compound & system & experimental value & theory & volume [Å³/atom] \\
\hline
spinel silicon nitride & +2% biaxial strain parallel to (111) & unstrained Si3N4 (P63/m): volume = 10.40 Å³/atom (295 K, diffraction) & MACE-MPA-0 (machine-learned potential) & 9 \\